{"formula": "BaTeO3", "sg": "P21/c", "xc": "HSE", "calculated direct band gap [eV]": 5.17, "calculated electronic band gap Eg with SOC included [eV]": 5.14, "calculated minimum vertical band gap in the presence of SOC [eV]": 5.15, "lab value": "smallest direct gap 4.3 eV (powder, diffuse reflectance), band gap 4.2 eV (powder, diffuse reflectance)"}
{"formula": "Sc(BF₄)₃", "sg": "No. 176", "xc": "HSE", "calculated direct band gap [eV]": 7.88, "calculated electronic band gap Eg with SOC included [eV]": 7.84}
{"formula": "BiMnSn2Te5", "sg": "P21", "xc": "HSE", "calculated direct band gap [eV]": 0.42}
{"formula": "sanguite (KCuCl₃)", "xc": "HSE", "calculated direct band gap [eV]": 2.99}
{"formula": "Sr₂CaBi₂", "sg": "No. 164", "xc": "HSE", "calculated direct band gap [eV]": 0.52, "calculated electronic band gap Eg with SOC included [eV]": 0.31, "calculated minimum vertical band gap in the presence of SOC [eV]": 0.31}
{"formula": "LiHfRhSn", "sg": "No. 216", "xc": "HSE", "calculated direct band gap [eV]": 2.30, "calculated electronic band gap Eg with SOC included [eV]": 1.69, "calculated minimum vertical band gap in the presence of SOC [eV]": 2.23}
{"formula": "Cu5Sc5O13", "sg": "P1", "xc": "HSE", "calculated direct band gap [eV]": 0.89}
{"formula": "K₂Zn₂SbAs", "sg": "No. 187", "xc": "HSE", "calculated direct band gap [eV]": 0.42, "calculated electronic band gap Eg with SOC included [eV]": 0.21, "calculated minimum vertical band gap in the presence of SOC [eV]": 0.21}
{"formula": "KZrS₂F", "sg": "No. 11", "xc": "HSE", "calculated direct band gap [eV]": 2.59, "calculated electronic band gap Eg with SOC included [eV]": 2.57}
{"formula": "YbAgO2", "sg": "R-3m", "xc": "HSE", "calculated direct band gap [eV]": 3.99}
{"formula": "Sc6C2I11", "sg": "P-1", "xc": "HSE", "calculated direct band gap [eV]": 1.27, "calculated electronic band gap Eg with SOC included [eV]": 1.27}
{"formula": "K₃EuGe₂O₇", "sg": "No. 194", "xc": "HSE", "calculated direct band gap [eV]": 3.78}
{"formula": "Rb₃BiPa₂O₉", "sg": "No. 164", "xc": "HSE", "calculated direct band gap [eV]": 3.34, "calculated electronic band gap Eg with SOC included [eV]": 2.74, "calculated minimum vertical band gap in the presence of SOC [eV]": 3.08}
{"formula": "Cr₂O₅", "sg": "No. 19", "xc": "r2SCAN+U", "calculated direct band gap [eV]": 0.72}
{"formula": "Gd(NO3)3", "sg": "P21/c", "xc": "r2SCAN+rVV10", "calculated direct band gap [eV]": 3.85}
{"formula": "HfNbO4", "sg": "Cmmm", "xc": "HSE", "calculated direct band gap [eV]": 1.69}
{"formula": "RbNa₂CrH₆", "sg": "No. 58", "xc": "HSE", "calculated direct band gap [eV]": 4.00}
{"formula": "KErTe2", "sg": "R-3m", "xc": "HSE", "remark": "4f levels left out", "calculated direct band gap [eV]": 3.08, "calculated electronic band gap Eg with SOC included [eV]": 1.64, "calculated minimum vertical band gap in the presence of SOC [eV]": 2.68}
{"formula": "NaFeCl₁₄", "sg": "No. 1", "xc": "HSE", "calculated direct band gap [eV]": 1.62}
{"formula": "Li₅SiN₃", "sg": "No. 15", "xc": "HSE", "calculated direct band gap [eV]": 3.74, "calculated electronic band gap Eg with SOC included [eV]": 3.63}
{"formula": "LiNbBr₆", "sg": "No. 148", "xc": "HSE", "calculated direct band gap [eV]": 2.17, "calculated electronic band gap Eg with SOC included [eV]": 1.91, "calculated minimum vertical band gap in the presence of SOC [eV]": 2.00}
{"formula": "CaO₃", "sg": "No. 41", "xc": "HSE", "calculated direct band gap [eV]": 4.68, "calculated electronic band gap Eg with SOC included [eV]": 4.68}
{"formula": "C₄H₅O₃F₃", "sg": "No. 2", "xc": "HSE", "calculated direct band gap [eV]": 6.90, "calculated electronic band gap Eg with SOC included [eV]": 6.80}
{"formula": "K₂TlVO₄", "sg": "No. 59", "xc": "HSE", "calculated direct band gap [eV]": 4.65, "calculated electronic band gap Eg with SOC included [eV]": 4.25, "calculated minimum vertical band gap in the presence of SOC [eV]": 4.52}
{"formula": "BaCrPuN₄", "sg": "No. 2", "xc": "HSE", "calculated direct band gap [eV]": 1.95}
{"formula": "Pa₂N₃H", "sg": "No. 12", "xc": "HSE", "calculated direct band gap [eV]": 2.68, "calculated electronic band gap Eg with SOC included [eV]": 2.38, "calculated minimum vertical band gap in the presence of SOC [eV]": 2.63}
{"formula": "RbAmO₂", "sg": "No. 166", "xc": "HSE", "calculated direct band gap [eV]": 2.18}
{"formula": "Rb₂HfCl₄F₂", "sg": "No. 12", "xc": "HSE", "calculated direct band gap [eV]": 5.71, "calculated electronic band gap Eg with SOC included [eV]": 5.68, "calculated minimum vertical band gap in the presence of SOC [eV]": 5.71}
{"formula": "Li₃Cu₂FeO₆", "sg": "No. 12", "xc": "HSE", "calculated direct band gap [eV]": 2.21}
{"formula": "SrHgNiF6", "sg": "P-31c", "xc": "r2SCAN+U", "calculated direct band gap [eV]": 3.26, "calculated electronic band gap Eg with SOC included [eV]": 3.16}
{"formula": "KNpCl₆", "sg": "No. 148", "xc": "HSE", "calculated direct band gap [eV]": 2.65}
{"formula": "C₂₆H₂₂Cu₃N₈O₁₀", "sg": "No. 2", "xc": "HSE", "calculated direct band gap [eV]": 2.56}